Computed values

| formula | space group | system | experiment | functional | result |
|---|---|---|---|---|---|
| alpha-CuGaO$_{2}$ | - | at 5 GPa | - | PBEsol | G$_{VRH}$ 61.76 GPa; polycrystalline Young's modulus (Hill) 167.0 GPa; c$_{11}$ 269.9 GPa; c$_{12}$ 101.2 GPa; c$_{13}$ 125.0 GPa |
| rock-salt KCl | Fm-3m | at 8 GPa | KCl (Fm-3m) at ambient pressure: shear modulus 9.4 GPa (295 K, Voigt-Reuss-Hill average of measured elastic constants); KCl (NaCl structure, Fm-3m) at ambient pressure: Young's modulus 24.25 GPa (polycrystal, 298 K, Voigt-Reuss-Hill average of single-crystal constants, from single-crystal elastic constants), C11 40.78 GPa (single crystal, 298 K, adiabatic, ultrasonic), Poisson's ratio 0.278 (polycrystal, 298 K, Voigt-Reuss-Hill average of single-crystal constants, from single-crystal elastic constants); KCl (NaCl type, Fm-3m) at ambient pressure: C44 6.31 GPa (single crystal, 298 K, adiabatic); KCl (sylvite, Fm-3m) at ambient pressure: C12 6.9 GPa (single crystal, 298 K) | PET-OMAD-S (machine-learned potential) | G$_{VRH}$ 13.27 GPa; polycrystalline Young's modulus (Hill) 36.84 GPa; c$_{11}$ 132.9 GPa; c$_{12}$ 16.25 GPa; c$_{44}$ 1.43 GPa; Poisson's ratio (Hill) 0.389 |